r2SCAN predicts that Pd₁₁Si₄F₄ (P2₁) (ISPIN = 1) has an E_f of -1.12 eV per atom.
r2SCAN gives Ga₂B₃ (C2/m) a total magnetic moment per atom of 0.00 μB/atom.
HSEsol predicts that CsP₂N₃F₂ (P4₃32) has a total magnetic moment per atom of 0.00 μB/atom.
r2SCAN+rVV10 predicts that the (20-1) surface of C5H5N3S3 (C2/c) has a surface formation energy of 0.13 J/m^2.
r2SCAN gives LaMn3AlN4 (I41/a) an average volume per atom of 12.2 Å³/atom.
PBEsol gives Nb₃N (C222₁) a total magnetic moment per atom of 0.00 μB/atom.
revTPSS gives Fe₃Al₂ (I4₁/amd) (remark: the magnetic order is undecided) a total magnetic moment per atom of 1.00 μB/atom.
r2SCAN+rVV10 gives Zn₂SnSb₂ (C2/m) a bulk modulus K of 50 GPa.
PBEsol gives LiGeSe (P-3m1) a theoretical density of 3.95 g/cm3, an E_hull (compound itself excluded from the hull) of 67 meV/atom and a total DOS at the Fermi energy of 0.04 per eV per atom.
r2SCAN predicts that SrScO (Cmcm) (remark: the magnetic order is undecided) has a highest magnetic moment on any atom of 0.08 Bohr magnetons, a volume magnetization μ_0M of 0.01 T and a magnitude of the spin polarisation P at the Fermi energy of 16 %.
r2SCAN+rVV10 predicts that Zn₃AlAs₃ (P4/nmm) has a total magnetic moment per atom of 0.00 μB/atom.
r2SCAN predicts that In (R3̄m) (ISPIN = 1) has an average volume per atom of 27.1 Å³/atom. Experiment gives In (I4/mmm) a volume of 26.14 Å³/atom (diffraction).
r2SCAN+rVV10 gives SmBiMoO₅ (P1̄) (remark: 4f moments left out) a highest magnetic moment on any atom of 1.02 Bohr magnetons, a volume magnetization μ_0M of 0.00 T and a ferromagnetic stabilization energy relative to the lowest competing magnetic order of -1 meV per magnetic atom.
the RPA on the spins' coupling (on r2SCAN+U's orbitals) gives VPS₃ (R3̄) an E_AFM − E_FM (RPA) of -181 meV per magnetic atom.
r2SCAN+rVV10 predicts that Ge₂S₄F (C222₁) has a theoretical density of 3.06 g/cm3, an E_hull (compound itself excluded from the hull) of 28 meV/atom and a cohesive energy E_c of 3.78 eV per atom.
optB86b-vdW predicts that TlAuSe (Cmcm) has an E_f of -0.19 eV per atom.